DFT results

DFT (LDA) predicts that hexagonal diamond Si (P63/mmc) (-0.5% biaxial strain in the (10-10) plane) has a V/N of 19.4 Å3/atom. Experimentally, unstrained Si (Fd-3m) has a volume of 20.02 Å³/atom (300 K, diffraction).

DFT-PBE predicts that monoclinic WVO4 (#14) (ε_biax = -1.6% in the (010) plane) has a V/N of 10.9 Å3/atom.